Crystal; Space group; System; Method; Remark; Result; observed
Co3 Fe2 Mn1; P4/mmm, #123; +2.4% biaxial strain in the (110) plane, other dimensions held; PBEsol; -; "mean density of states in a window of roughly ±0.2 eV centred on EF 0.429 states/eV per atom; degree of spin polarisation around EF 28.93 %; largest atomic spin magnetic moment 3.130 μB; strain energy per atom 18.50 meV per atom; average of the two in-plane principal stresses (tension taken as positive) 10.67 GPa"; -
Cr1 Ta2 Ti1; P4/mmm, #123; -; PBEsol; -; average volume per atom 15.7 Å3/atom; -
Cd1 Hg3 S1 Te3; Amm2, #38; -; Stillinger-Weber (force field); -; average volume per atom 31.3 Å3/atom; -
Ca1 O1 S1 Zn1; P6_3mc, #186; +1.5% uniaxial strain along [11-20]; HSE06; -; calculated minimum direct energy gap 4.001 eV; Ca1 O1 S1 Zn1 (P63mc): optical gap 4.5 eV (the peak of the host exciton's band, not its onset, at 10 K, by luminescence excitation spectroscopy, on a powder)
SrCu2Te2; I4/mmm; -; HSE12s+SOC; -; lowest Γ-point phonon frequency excluding acoustic modes (imaginary reported as negative) 51.03 cm-1; -
Ba3 Ca3 O18 Sr2 Ta4; P-6, #174; -; PBEsol; -; heat of formation -3.06 eV atom⁻¹; -
Cs1 K1 S1; F-43m, #216; -; r2SCAN; -; heat of formation -1.20 eV atom⁻¹; -
TiW2MoS2Se6; Pmm2; -; r2SCAN+D3(BJ); -; calculated band gap 0.00 eV; -
AuAgF6; R-3; -; HSE06; without LO-TO splitting; ω_max(Γ) 619 cm-1; -
Al3 As5 B1 Ga1; R3m, #160; -; HSE06; -; calculated minimum direct energy gap 0.837 eV; -
In2Si2O7; P21/c; -; r2SCAN; -; average volume per atom 11.9 Å3/atom; In2Si2O7 (C2/m): volume 11.89 Å³/atom (300 K, diffraction)
delafossite PdCoO2; R-3m; -1.6% biaxial strain in the (10-10) plane; optB88-vdW; -; "mean density of states in a window of roughly ±0.2 eV centred on EF 0.157 states/eV per atom; average Fermi velocity 5.433 10⁵ m/s; strain energy per atom 8.590 meV per atom; average of the two in-plane principal stresses (tension taken as positive) -7.718 GPa"; -